Simulation summary

Formula & Symmetry & System & Functional & Remark & Result & observed \\
\hline
tetragonal InNaO & P4/mmm, No. 123 & ε$_{biax}$ = +2.25% in the (110) plane & WC & - & DOS within ~0.2 eV of E$_{F}$ 0.224 states/eV per atom & - \\
ScVGe4 & F222 & +1% biaxial strain in the (010) plane, other dimensions held & DFT-LDA & - & DOS within ~0.2 eV of E$_{F}$ 0.475 states/eV per atom & - \\
rhombohedral niobium disulphide & R3m, No. 160 & at 8 GPa & GFN1-xTB (tight binding) & - & DOS within ~0.2 eV of E$_{F}$ 1.208 states/eV per atom; average v$_{F}$ 1.533 10⁵ m/s & - \\
tetragonal lutetium tantalate & P-4m2, No. 115 & at 4 GPa & PET-OMat-S (machine-learned potential) & - & volume 11 Å3/atom & LuTaO4 (P2/c) at ambient pressure: volume 11.92 Å³/atom (diffraction) \\
orthorhombic Na$_{2}$ZnO$_{2}$ & Ibam, No. 72 & - & DFT (PBE) & - & crystallographic density D$_{x}$ 3.448 g cm⁻³; mean nearest-neighbor separation 2.133 Å; cell length a 5.662 Å; cell length b 8.965 Å; cell length c 5.441 Å; avg. NN distance at the O site (2 neighbors) 2.027 Å & - \\
monoclinic Au$_{4}$InSi & C2, No. 5 & - & DFT (PBE) & - & DOS within ~0.2 eV of E$_{F}$ 0.318 states/eV per atom & - \\
FeCoPtNi & Pmmm & - & DFT (PBE) & - & longest Ni–X distance (X = first-shell neighbor) 2.616 Å & - \\
TiO2 & P3121 & - & DFT (PBEsol) & - & static relative permittivity 8 & TiO2 (rutile, P42/mnm): static permittivity 173 (single crystal, along the principal crystal axis) \\
PtNi3PbSi & P3m1 & - & DFT (PBEsol) & - & volume 14 Å3/atom & - \\
ZnWO4 & P2/c & +4.5% shear strain between [100] and [010] & DFT (PBEsol) & - & mean nearest-neighbor separation 1.874 Å; minimum first-shell coordination distance d$_{min}$ of Zn 2.010 Å; longest Zn–X distance (X = first-shell neighbor) 2.283 Å & - \\
2H-molybdenum ditelluride & P6$_{3}$/mmc, No. 194 & uniaxial ε_[1-100] = +3.6%, ε$_{⊥}$ = 0 & HSE06@PBE & - & computed bandgap energy 1.0 eV & unstrained MoTe2 (2H, P63/mmc): band gap 0.88 eV (300 K, infrared measurement at ambient conditions) \\
trigonal CoPdNi & P3m1, No. 156 & ε$_{biax}$ = -3% in the (11-20) plane & DFT (PBE) & - & relative change in the (11-20) interplanar spacing 2.979 % & - \\
tetragonal CsLiCu$_{2}$Br$_{6}$ & I-4m2, No. 119 & at 1.5 GPa & r2SCAN meta-GGA & - & volume 27 Å3/atom & - \\
orthorhombic In$_{2}$GaAs$_{3}$ & Imm2, No. 44 & - & r2SCAN meta-GGA & doubtful: it includes the strain energy of another functional's geometry & E$_{f}$ -0.4 eV/atom & - \\
BaLiAgGeSe4 & I-4 & - & DFT (PBEsol) & - & min. optical phonon freq. at Γ (imag. as negative) 38.12 cm^-1 & - \\
HfPtSe2Te2 & P2/m & at 4 GPa & r2SCAN+D3(BJ) & - & computed bandgap energy 0.0 eV & - \\
tetragonal MgSnO$_{2}$ & P4mm, No. 99 & - & HSE06@PBE & - & computed bandgap energy 2.3 eV & - \\
hexagonal ScInO$_{3}$ & P6$_{3}$/mmc, No. 194 & - & r2SCAN meta-GGA & - & conduction-band effective mass 0.32 m_e & - \\
HfZrN2 & P3m1 & - & WC & - & DOS within ~0.4 eV of E$_{F}$ 0.255 states/eV per atom & - \\
cubic barium ruthenate & - & at 6 GPa & PET-OMat-S (machine-learned potential) & - & volume 13 Å3/atom & BaRuO3 (R-3m) at ambient pressure: volume 13.78 Å³/atom (diffraction) \\
paraelectric LN & R-3c, No. 167 & ε$_{biax}$ = -3% in the (0001) plane & DFT (PBEsol) & - & relative change in the (0001) interplanar spacing 2.450 % & - \\
ZnO & F-43m & -1.5% uniaxial strain along [111] & HSE06@PBE & - & computed E$_{g}$ (direct) 2.427 eV & unstrained ZnO (zinc blende, F-43m): band gap 3.27 eV \\
MgZn5O6 & P31m & -2.25% biaxial strain in the (0001) plane, other dimensions held & optB88-vdW & - & directionally averaged hole effective mass (harmonic mean) 0.605 m_e & - \\
ScGaO3 & C2/m & -1% uniaxial strain along [100] & DFT (PBEsol) & - & conduction-band effective mass 0.43 m_e & - \\